Calculated properties

alpha-cobalt by DFT (PBE) => V/N 11 Å^3/atom; vs experiment: volume = 11.08 Å³/atom (diffraction)
Ge5Si [P3m1], +1% biaxial strain in the (0001) plane by Tersoff (force field) => ΔE vs. the undeformed cell 2.555 meV per atom, mean in-plane stress (negative in compression) 1.824 GPa
Ge2As2STe4 [Cm] by DFT-LDA => V/N 26 Å^3/atom
HfZrSeS3O2, sheet, -1% biaxial strain in its plane by GLLB-SC => m_e* 0.88 mₑ
WN2 [Fd-3m], +3% uniaxial strain along [001] by GW (G₀W₀@PBE) => computed bandgap 0.8 eV
Cu₂InAlO₄ [Imm2, No. 44] by DFT (PBEsol) (remark: doubtful) => reciprocal of the direction-averaged inverse hole effective mass 3.200 mₑ
CuMnO₂ [P-1, No. 2], ε_[001] = +1.5%, uniaxial by DFT (PBE) => V/N 12 Å^3/atom; vs experiment: unstrained CuMnO2 (C2/m): volume = 11.38 Å³/atom (diffraction)
Pb₂HfNbO₆ [P4/mmm, No. 123] by SevenNet-0 (machine-learned potential) => V/N 14 Å^3/atom
orthorhombic disodium chromate by DFT (PBE) (remark: doubtful; without LO-TO splitting) => ω_max(Γ) 939 1/cm
ZrSiC₂ [P6₃mc, No. 186] by DFT-LDA => formation energy from the elements 0.0 eV/atom
Zr₃PtS₈ [R-3m, No. 166], -2% biaxial strain parallel to (11-20) by DFT (PBE) => computed smallest direct gap 0.562 eV
KHgCl3 [Pm-3m] by PET-MAD-S 1.6 (machine-learned potential) => formation energy from the elements -1.3 eV/atom; vs experiment: KHgCl3 (phase not stated): formation enthalpy = -671.1 kJ/mol